Simulation summary

Formula	Symmetry	System	Method	Result	measured
arsenopyrite-type RuSbS	-	+1.5% strain applied along the [010] axis	GGA-PBEsol	lattice constant a 6.152 Å; lattice constant b 6.199 Å; lattice constant c 6.160 Å; density 7.749 g/cm³; mean distance to the nearest neighbour 2.407 Å; shortest distance from Ru to its first shell of neighbours 2.313 Å	unstrained RuSbS (arsenopyrite type, P21/c): density 7.76 g/cm³ (298 K, X-ray density)
monoclinic TaNbO5	#6	under 6 GPa	r²SCAN	lattice constant a 3.807 Å; lattice constant b 3.824 Å; lattice constant c 6.740 Å; density 6.233 g/cm³; mean distance to the nearest neighbour 1.905 Å	-
cubic NaHg3	#221	-	GGA-PBEsol	lattice constant a 4.530 Å; density 11.16 g/cm³; mean distance to the nearest neighbour 3.203 Å	-
tetragonal Fe2Co3Ni3	#115	(001) biaxial strain, ε = -1%	DFT-LDA	lattice constant a 3.428 Å; lattice constant c 6.888 Å; density 9.534 g/cm³; mean distance to the nearest neighbour 2.423 Å; shortest distance from Co to its first shell of neighbours 2.422 Å; longest distance from Co to its first shell of neighbours 2.437 Å	-
tetragonal HfZr3O8	#121	(001) biaxial strain, ε = -3.6%	GGA-PBE	lattice constant a 4.925 Å; lattice constant c 10.76 Å; density 7.385 g/cm³; mean distance to the nearest neighbour 2.032 Å; shortest distance from Hf to its first shell of neighbours 2.023 Å; longest distance from Hf to its first shell of neighbours 2.023 Å	-
Tl3Al3P3SbAs2	P31m	at 4 GPa	GGA-PBEsol	lattice constant a 7.088 Å; lattice constant c 6.715 Å; density 6.017 g/cm³; mean distance to the nearest neighbour 2.424 Å; shortest distance from P to its first shell of neighbours 2.334 Å; longest distance from P to its first shell of neighbours 2.536 Å	-
hexagonal Ge5C	#189	(0001) biaxial strain, ε = -1%	GGA-PBE	lattice constant a 6.524 Å; lattice constant c 6.148 Å; density 5.497 g/cm³; mean distance to the nearest neighbour 2.109 Å; shortest distance from Ge to its first shell of neighbours 2.060 Å; longest distance from Ge to its first shell of neighbours 2.467 Å	-
orthorhombic TiTaNbAl9	#42	-	GGA-PBE	lattice constant a 5.445 Å; lattice constant b 8.617 Å; lattice constant c 16.33 Å; density 4.895 g/cm³; mean distance to the nearest neighbour 2.712 Å	-
WC-type niobium nitride	#187	(0001) biaxial strain, ε = +1.5%	GGA-PBEsol	lattice constant a 2.978 Å; lattice constant c 2.840 Å; density 8.140 g/cm³; mean distance to the nearest neighbour 2.230 Å; shortest distance from Nb to its first shell of neighbours 2.230 Å; longest distance from Nb to its first shell of neighbours 2.230 Å	unstrained NbN (B1 (NaCl), Fm-3m): density 8.43 g/cm³; unstrained NbN (WC type, P-6m2): a = 2.95, c = 2.772 Å (N-deficient, NbN0.80-NbN0.90)
tetragonal Hg2PbP2	#115	under 6 GPa	GGA-PBE	lattice constant a 3.783 Å; lattice constant c 7.716 Å; density 10.08 g/cm³; mean distance to the nearest neighbour 2.753 Å; shortest distance from Hg to its first shell of neighbours 2.700 Å; longest distance from Hg to its first shell of neighbours 2.778 Å	-
Au (gold)	-	-	GGA-PBEsol	lattice constant a 4.081 Å; density 19.25 g/cm³; mean distance to the nearest neighbour 2.885 Å	a = 4.079 Å (cubic, 300 K), density 19.3 g/cm³ (fc cubic, 293 K)
rhombohedral YInO3 (yttrium indium oxide)	#155	-	GGA-PBEsol	lattice constant a 5.608 Å; lattice constant c 14.97 Å; density 6.150 g/cm³; mean distance to the nearest neighbour 2.176 Å	-
rhombohedral CoPSe3	#148	under 8 GPa	r2SCAN+rVV10	lattice constant a 6.072 Å; lattice constant c 16.35 Å; density 6.239 g/cm³; mean distance to the nearest neighbour 2.295 Å; shortest distance from P to its first shell of neighbours 2.201 Å; longest distance from P to its first shell of neighbours 2.308 Å	-
monoclinic GaAl3AsSb3	#8	(100) biaxial strain, ε = -1%	GGA-PBEsol	lattice constant a 14.22 Å; lattice constant b 4.230 Å; lattice constant c 7.318 Å; density 4.527 g/cm³; mean distance to the nearest neighbour 2.554 Å; shortest distance from Al to its first shell of neighbours 2.472 Å	-
tetragonal Gd2CuO4 (gadolinium cuprate)	#139	-	GGA-PBEsol	lattice constant a 3.858 Å; lattice constant c 11.78 Å; density 8.370 g/cm³; mean distance to the nearest neighbour 2.118 Å	a = 3.89, c = 11.8 Å (diffraction)
monoclinic Bi4P3Cl3	#8	-	GGA-PBE	lattice constant a 17.46 Å; lattice constant b 3.903 Å; lattice constant c 9.348 Å; density 5.915 g/cm³; mean distance to the nearest neighbour 2.588 Å; β of the conventional cell 114.1 °	-